Within r2SCAN meta-GGA, Ca2Rh3Al in R-3m is found to have a resistivity at 300 K of 26 μΩ cm.
Within GGA-PBEsol, Pt3IrSi2 in P-4m2 is found to have a density of states within about 0.2 eV of the Fermi level of 0.149 states/eV per atom, a shear modulus (Hill average) of 95.44 GPa, a Young's modulus (Hill average) of 253.6 GPa, a Drude plasma energy (mean over directions) of 6.005 eV, a Drude plasma energy (in the basal plane) of 6.060 eV and a Drude plasma energy (along c) of 5.893 eV.
Within optB86b-vdW, NaLiBe2Sb2 in P-3m1 is found to have a hole mass (harmonic mean over directions) of 0.299 m_e.
Within GGA-PBEsol, Sc6PdAuIn4 in I4/mmm is found to have an energy of formation of -0.6 eV per atom.
HgP2 in P63/mmc (4 GPa) was studied in vdW-DF (remark: doubtful: it relaxed to a cell whose proportions differ from the given one's by over 8%), where its lowest optical phonon at the zone centre (negative if imaginary) equals 28.85 cm⁻¹.
When YAl (Cmcm) is measured, a = 3.884, b = 11.522, c = 4.385 Å (on the paper's own axes) and the density is 3.921 g/cm³ (X-ray density). Within GGA-PBEsol, YAl in Cmcm is found to have a lattice constant a of 3.745 Å, a lattice constant b of 11.55 Å, a lattice constant c of 4.414 Å, a density of 4.033 g/cm³ and a mean distance to the nearest neighbour of 2.883 Å.
Within PET-OMat-S (machine-learned potential), Pt2PdGa in P4/mmm is found to have an elastic constant C44 of 57.65 GPa, a Poisson's ratio (Hill average) of 0.383, a longitudinal speed of sound in a polycrystal of 3.973 km/s, a transverse speed of sound in a polycrystal of 1.733 km/s and an elastic Debye temperature of 235.1 K.
Experimentally, As2S3 (P21/c) has a volume of 23.38 Å³/atom (diffraction). Within r2SCAN+D3(BJ), As2S3 in Pnma is found to have a volume of 22 Å³ per atom.
TaNb3Se2 in P4mm was studied in r2SCAN+D3(BJ), where its volume equals 19 Å³ per atom.
Within WC, LiAlS2 in P63/mmc is found to have a mean electron mass of 0.50 electron masses.
ordered In0.625Al0.375As in Cm was studied in r2SCAN meta-GGA, where its volume equals 26 Å³ per atom.
LiMgBi in P63mc was studied in r2SCAN+D3(BJ), where its volume equals 25 Å³ per atom.
Within r2SCAN meta-GGA, CsMgAuSe2 in Cmme is found to have a volume of 30 Å³ per atom.
LaLiSTe in R-3m was studied in HSE06 hybrid DFT, where its calculated band gap equals 2.9 eV.
Within MACE-MPA-0 (machine-learned potential), Mg3Zn2S3Se2 in Cm is found to have a volume of 23 Å³ per atom.
Ca2ScAuO6 in Fm-3m was studied in GGA-PBEsol (remark: without LO-TO splitting), where its top optical phonon equals 834 cm⁻¹.
Within HSE06 hybrid DFT, MgY2HfO6 in R-3 is found to have a calculated band gap of 6.1 eV.
ordered Hf0.5Zr0.5B2 in Pmmm was studied in HSE06 hybrid DFT, where its energy of formation equals -1.1 eV per atom.
Experiment gives unstrained MgSiN2 (wurtzite-type superstructure, orthorhombic, Pna21) a band gap of 5.6 eV (powder, X-ray absorption and emission spectroscopy). chalcopyrite MgSiN2 in I-42d (+2% equibiaxial strain in (001)) was studied in GLLB-SC, where its calculated band gap equals 6.6 eV.
Within HSE06 hybrid DFT, Al2NP in Pmc21 (-2% equibiaxial strain in (010)) is found to have a calculated band gap of 1.3 eV.
AgAuSn2 in P4/mmm (with the lattice vectors of AgInSn2) was studied in r2SCAN+rVV10+SOC (remark: doubtful), where its mean Fermi velocity equals 8.117 10⁵ m/s.
Lu2S2O6ClF in Pm was studied in GGA-PBEsol, where its elastic Debye temperature equals 273.1 K.
Mo4RuAlN2 in P-6m2 (with the lattice vectors of Ti4RuAlN2) was studied in HISS, where its calculated band gap equals 0.0 eV.
Hf2SbS in R3m was studied in r2SCAN meta-GGA, where its density of states within about 0.2 eV of the Fermi level equals 0.572 states/eV per atom, its mean Fermi velocity equals 5.165 10⁵ m/s, its Drude plasma energy (mean over directions) equals 4.880 eV, its Drude plasma energy (in the basal plane) equals 4.844 eV, its Drude plasma energy (along c) equals 4.953 eV and its resistivity times mean free path, ρλ (mean over directions) equals 12.29 10⁻¹⁶ Ω m².